First-principles data

According to MACE-MPA-0 (machine-learned potential), Cs4Pb2Cl4IBr3 (space group Amm2) has a ΔH_f of -1.67 eV atom⁻¹.
According to HSE06+BSE, LiNaSO4 (space group I-4) has a ground-state direct-exciton binding energy of 2.075 eV and a BSE refractive index at 589 nm of 1.522. In experiments on LiNaSO4 (trigonal 3m, P31c), the refractive index is 1.49 (in the basal plane).
At the optB88-vdW level, Cs2TiI6 (space group Fm-3m) (remark: doubtful: it includes the strain energy of another functional's geometry) shows a ΔH_f of -1.55 eV atom⁻¹.
At the HSE06 hybrid DFT level, CuPtNi2Al2 (space group Amm2) (under uniaxial strain of +1.6% in the [001] direction, other dimensions fixed) shows a density of states within about 0.2 eV of the Fermi energy of 0.301 states/eV per atom, a strain energy per atom of 2.351 meV atom⁻¹ and a uniaxial tensile stress (negative in compression) of 3.583 GPa.
At the DFT-LDA level, trigonal Se (space group P3_121) (remark: doubtful: it relaxed to a cell whose proportions differ from the given one's by over 8%) shows a m_e* of 0.05 m₀.
At the HSE06 hybrid DFT level, NbW6Al (space group R-3m) (remark: without LO-TO splitting) shows a top zone-centre optical mode of 317 cm⁻¹.
According to HSE06 hybrid DFT, Li2ZnBr2I2 (space group P1) (uniaxially strained by +1% along [010]) has a lattice constant a of 5.931 Å, a lattice parameter b of 6.125 Å, a unit cell dimension c of 7.391 Å, a calculated density of 3.654 g/cc, a mean nearest-neighbor separation of 2.527 Å and a smallest first-neighbour distance of bromine of 2.456 Å.
According to DFT (PBEsol), Cs6TaNbTe8 (space group P-43m) has a harmonic average of the effective mass of holes over crystal directions of 1.031 m₀, a C11 of 25.52 GPa, a C12 of 3.35 GPa, a C44 of -3.63 GPa and an optical transition energy (median) of 4.031 eV.
At the DFT (PBEsol) level, PdAl2 (space group Fm-3m) (at 16 GPa) shows a V/N of 15.3 Å^3/atom.
At the PBEsol+DMFT level, CoPdNi4 (space group C2/m) (-3% uniaxial strain along [100]) shows a largest lasting magnetic moment of any d shell in the paramagnetic regime of 1.499 μ_B, a max. instantaneous d moment of 1.834 μ_B and a quasiparticle mass enhancement of 3.003.
At the DFT-LDA level, GaBN2 (space group P-4m2) (+2% uniaxial strain along [110]) (remark: doubtful: the result may have an error that comes from the set-up or the analysis) shows a m_e* of 0.46 m₀.
At the r2SCAN+SOC level, Al5GaAs5Se (space group P1) (on the lattice of ScAl5As5Se) shows a density of states within about 0.4 eV of the Fermi energy of 0.293 states/eV per atom.
According to optPBE-vdW, Pt4Ni3Sn (space group I4/mmm) (ferromagnetic) (remark: doubtful: it includes the strain energy of another functional's geometry) has a ΔH_f of -0.16 eV atom⁻¹.
According to HSE06+D3, CH4N2O (space group Pnma) (at 6 GPa) has a calculated minimum direct band gap of 6.653 eV.
At the r2SCAN meta-GGA level, VAlO3 (space group P6_3/mmc) (magnetic configuration: parallel) shows a V/N of 9.7 Å^3/atom.
At the PET-OMat-S (machine-learned potential) level, HgZnSeTe (space group P-4m2) shows a V/N of 30.0 Å^3/atom.
According to DFT (PBEsol), Ca2LaTaO6 (space group R-3) has a C13 of 75.63 GPa, a C33 of 193.7 GPa, a C44 of 59.30 GPa, an isotropic Poisson ratio (VRH) of 0.295, a polycrystalline longitudinal elastic wave velocity v_l of 6.151 km/s and a shear sound speed (polycrystalline) of 3.317 km/s.
At the HSEsol level, Gd3Cd7 (space group Cmmm) shows a V/N of 23.3 Å^3/atom.
According to r2SCAN meta-GGA, La2Co4InGa3 (space group P-4m2) (uniaxially strained by -0.5% along [001]) has a density of states within about 0.2 eV of the Fermi energy of 0.609 states/eV per atom, a strain energy per atom of 0.185 meV atom⁻¹ and a uniaxial tensile stress (negative in compression) of -0.648 GPa.
According to DFT (PBEsol), MgLaNi2Bi2 (space group P-3m1) has a density of states within about 0.2 eV of the Fermi energy of 0.568 states/eV per atom.
According to HSE06 hybrid DFT, V4CdO10 (space group Amm2) (remark: doubtful) has a calculated VBM–CBM gap of 1.92 eV.
According to PBEsol+DMFT, SrMn3O4 (space group P4/mmm) has a largest lasting magnetic moment of any d shell in the paramagnetic regime of 4.749 μ_B and a max. instantaneous d moment of 4.774 μ_B.
At the DFT (PBEsol) level, NiAgAl4 (space group P3m1) (remark: doubtful) shows a density of states within about 0.2 eV of the Fermi energy of 0.328 states/eV per atom.
At the PET-OMat-S (machine-learned potential) level, LiLuO2 (space group I4_1/amd) (biaxially strained by +0.75% in the (110) plane) shows a V/N of 12.1 Å^3/atom.
At the r2SCAN meta-GGA level, MoP (space group P-6m2) (+2% biaxial strain in the (11-20) plane) shows a lattice strain perpendicular to the (11-20) planes of -1.383 %.
According to DFT (PBEsol), ZrTiCo2 (space group Fm-3m) has a lowest ω_opt(Γ) (< 0 if imaginary) of 132.0 cm⁻¹.
According to MACE-MPA-0 (machine-learned potential), FeNi3B4 (space group Pmm2) has a lowest ω_opt(Γ) (< 0 if imaginary) of 144.5 cm⁻¹.
At the r2SCAN meta-GGA level, CsPtO6I (space group P312) shows a V/N of 17.8 Å^3/atom.
At the DFT-LDA level, BaLi4Sb2 (space group R-3m) shows a m_e* of 0.35 m₀.
According to PET-OMat-S (machine-learned potential), V2FePtNi4Pd4 (space group P1) has a compression modulus of 176 GPa.
At the PBEsol+DMFT level, W3VCrN5 (space group R3m) (remark: not the ground state) shows a largest lasting magnetic moment of any d shell in the paramagnetic regime of 2.748 μ_B and a max. instantaneous d moment of 2.988 μ_B.
At the OFR2 level, L12 Pt3In (uniaxially strained by -1.6% along [110]) shows a V/N of 15.9 Å^3/atom. In experiments on unstrained Pt3In (Pm-3m), the volume is 15.86 Å³/atom (diffraction).